Simulation summary

HgGeCl6, sheet; PBEsol; ionization energy: 7.46 eV
TiO2-II, (001)-oriented surface, 7.3 Å slab; PBEsol; ionization energy: 6.67 eV; vs observed: TiO2 (P42/mnm): ionisation energy = 7.36 eV (single crystal, (001) face, photoelectron spectroscopy)
SnRb2O2 (P212121, no. 19), (100)-oriented surface, 5.9 Å slab; r2SCAN+D3(BJ); ionization energy: 2.96 eV
K2S3 (Cmc21, no. 36), (100)-oriented surface, 3.6 Å slab; PBEsol; ionization energy: 4.80 eV
CdSb (Pbca, no. 61), (010)-oriented surface, 4.1 Å slab; r2SCAN; ionization energy: 4.64 eV
GeSi2N4 (P21/m, no. 11), (010)-oriented surface, 4.5 Å slab; HSE06@PBE; ionization energy: 6.77 eV
MoW2S3Te3, sheet; optB86b-vdW (remark: doubtful); ionization energy: 5.97 eV
TiHfO4 (P2/c, no. 13), (001)-oriented surface, 7.7 Å slab; HSEsol; ionization energy: 7.13 eV
Ga2S3 (R-3, no. 148), (11-20)-oriented surface, 9.3 Å slab; PBEsol (remark: doubtful: the cells may differ in a second way, such as a distortion that only some of them made, so their differences needn't come from the stated change); ionization energy: 6.05 eV
LiCuO (I4/mmm), (110) surface, 12.0 Å film; PBEsol; ionization energy: 3.98 eV
AlSb (F-43m), (110) surface, 15.4 Å film; HSE06; ionization energy: 5.26 eV; vs observed: ionisation energy = 5.22 eV (single crystal, (110) face, 2e+17 carriers per cm³, 300 K, p-type, photoemission threshold)
HfO2 (P42/nmc), (100) surface, 10.8 Å film; r2SCAN (remark: doubtful: the cells may differ in a second way, such as a distortion that only some of them made, so their differences needn't come from the stated change); ionization energy: 6.05 eV